First-principles data

CsVI3 (space group P63/mmc) by PET-OMat-S+D3(BJ) (machine-learned potential) → volume per atom 38.1 A^3/atom [experiment: volume = 38.72 Å³/atom (diffraction)]